Computed values

At the PET-OMat, harmonic, on a structure that the potential relaxed and DFT didn't level, cubic double perovskite WMgBa2O6 (remark: without LO-TO splitting) shows an ω_max(Γ) of 779 cm⁻¹. In the lab, it shows a highest zone-centre phonon of 812 cm⁻¹ (powder, Raman). At the optB88-vdW level, zinc-blende CuCl (space group F-43m) (remark: without LO-TO splitting) shows an ω_max(Γ) of 144 cm⁻¹. In the lab, it shows a highest zone-centre phonon of 173 cm⁻¹ (single crystal, 80 K, Raman). At the MS2 level, TiS3 (space group P2_1/m) (remark: without LO-TO splitting) shows an ω_max(Γ) of 559 cm⁻¹. In experiments on it, the highest zone-centre phonon is 556 cm⁻¹ (monoclinic, 300 K, Raman spectroscopy). At the PET-MAD, harmonic, on a structure that the potential relaxed and DFT didn't level, diamond cubic Si (space group Fd-3m) (remark: without LO-TO splitting) shows an ω_max(Γ) of 510 cm⁻¹. Experiment gives Si (Fd-3m) a highest zone-centre phonon of 521 cm⁻¹ (diamond, Raman scattering). At the RPBE level, monoclinic Ga2S3 (space group Cc) (remark: without LO-TO splitting) shows an ω_max(Γ) of 377 cm⁻¹. In experiments on it, the highest zone-centre phonon is 407 cm⁻¹ (powder, Raman scattering). According to vdW-DF2, β-Cs2SO4 (remark: without LO-TO splitting) has an ω_max(Γ) of 1014 cm⁻¹. According to DFT (LDA), rock-salt NaF (remark: without LO-TO splitting) has an ω_max(Γ) of 276 cm⁻¹. Experimentally, NaF (Fm-3m) has a highest zone-centre phonon of 250.5 cm⁻¹. At the DFT-PBEsol level, Cu2SnS3 (space group Cc) (remark: without LO-TO splitting) shows an ω_max(Γ) of 347 cm⁻¹.